CaLa4Te5 [I4/mmm], neutral La antisite on the Te site (La(Te)) (next to 4 Ca and 2 La), 50-atom cell, μi = μi(pure element)
functional: SevenNet-0 (machine-learned potential)
defect formation enthalpy ΔHf: 5.14 eV

Ge2Si7Sn3 [Cm], neutral Si vacancy defect (Vac(Si)) (site 3 of 7), 36-atom cell, μi = μi(pure element)
functional: r2SCAN
defect formation enthalpy ΔHf: 0.34 eV

Mg2Zn3S4Se [Cm]
functional: PBEsol
formation energy: -1.02 eV per atom

InScSe3Zn [P21/m], (0 1 0) surface plane, 3.9 Å slab
functional: HSE06
electron affinity (EA): 3.30 eV

AlLa2Pd3Si4 [P-4m2]
functional: r2SCAN
lattice parameter along the a axis: 4.227 angstrom
c lattice constant: 10.34 angstrom

MoPtRh [I4mm], neutral Pt vacancy defect (Vac(Pt)), 27-atom cell, μi = μi(pure element)
functional: PBEsol
defect formation enthalpy ΔHf: 2.88 eV

FeSbSe [P21/c], (010) surface, 12.1 Å film
functional: HSE06
calculated band-gap energy: 0.50 eV

GeO8Zr3 [I-42m], Zr-site Re (Re(Zr)) (4-fold site), Re doping level: 16.7%
functional: TASK
remark: doubtful: differences from other cells or methods may come from unequal k-meshes, smearings or other settings
maximum local spin moment: 2.687 μ_B

Mg2NiO3 [P-3m1]
functional: r2SCAN
maximum local spin moment: 1.667 μ_B

Ba4CaO6Sr [C2/m]
functional: LDA
volume per atom: 18.4 A^3/atom

Al2O7V2 [C2/c]
functional: r²SCAN+D3(BJ)-ATM
net magnetization: 0.18 Bohr magnetons per atom

AgCa5 [C2/m], (1 0 0) surface plane, 12.1 Å slab
functional: PBEsol
remark: doubtful
near-Fermi-level density of states (DOS, window half-width ≈ 0.2 eV): 1.277 states/eV per atom

Ag3Al2Au8 [Cmmm], (0 1 0) surface plane, 14.9 Å slab
functional: HSE06
remark: doubtful
WF: 4.28 eV

Rb3NaAu2Sb2 [Pm]
functional: HSE06
calculated band-gap energy: 1.27 eV

Al8Fe5 [I-43m], Al-site As (As(Al)) (12-fold site), 1 out of 16
functional: MACE-MPA-0 (machine-learned potential)
substitution energy E_sub: 0.99 eV

GeInZr4 [P4/mcc], neutral In antisite on the Zr site (In(Zr)), 24-atom cell, μi = μi(pure element)
functional: r2SCAN
defect formation enthalpy ΔHf: 0.90 eV

scheelite-type CaMoO4, Ca-site Hf (Hf(Ca)), 1 out of 4
functional: HSE06
calculated largest energy gap near the Fermi level: 2.797 eV
calculated energy of the lowest unoccupied state relative to the highest occupied state: 1.369 eV
total spin moment per cell: 2 μ_B
experimental value: undoped CaMoO4 (I41/a): band gap 4.76 eV (single crystal, optical absorption edge)

CuGaIrV [F-43m], (1 1 0) surface plane, 10.5 Å slab
functional: PBEsol
average nearest-neighbor distance: 2.494 angstrom
separation of the film's two opposite outermost atomic planes: 8.689 angstrom
shortest interatomic distance: 2.403 angstrom

LaSO [Cmce]
functional: r²SCAN+D4
remark: doubtful: it includes the strain energy of another functional's geometry
formation energy: -3.02 eV per atom

AlMg3Zn8 [Cm], neutral Al antisite on the Zn site (Al(Zn)) (site 2 of 4), 36-atom supercell
functional: r²SCAN+D3(BJ)
near-Fermi-level density of states (DOS, window half-width ≈ 0.4 eV): 0.266 states/eV per atom

YLuSc2Ta4O16 [C2]
functional: MACE-MPA-0 (machine-learned potential)
G_VRH: 60.54 GPa
Young's modulus E in the Hill approximation: 161.2 GPa
maximum zone-centre vibrational frequency of the computational cell: 795.2 cm-1
mixing energy relative to LuScTa2O8 and YScTa2O8 in the C2 structure: 0.582 meV per atom
νH: 0.331
polycrystalline longitudinal elastic wave velocity vl: 5.548 km s⁻¹

ordered Hf0.5Zr0.5GeO4 [Pm], Ge-site Ga (Ga(Ge)) (site 2 of 2), 1 out of 8
functional: HSE06
remark: doubtful: the moment doesn't fit the electron count, so bands are partly filled on this k-mesh
calculated largest energy gap near the Fermi level: 3.706 eV
calculated energy of the lowest unoccupied state relative to the highest occupied state: 0.000 eV
total spin moment per cell: 0.500 μ_B
maximum local spin moment: 0.088 μ_B

Al4EuIrSi2 [P4/mmm], Eu-site Sr (Sr(Eu)), 1 out of 4
functional: HISS
near-Fermi-level density of states (DOS, window half-width ≈ 0.4 eV): 0.186 states/eV per atom
spin polarization near the Fermi level: 4.43 %
total spin moment per cell: 20.92 μ_B
maximum local spin moment: 6.951 μ_B

NbPd2, (010) film, about 10 Å thick, with Ag for the outermost Pd
functional: PBEsol
WF: 4.37 eV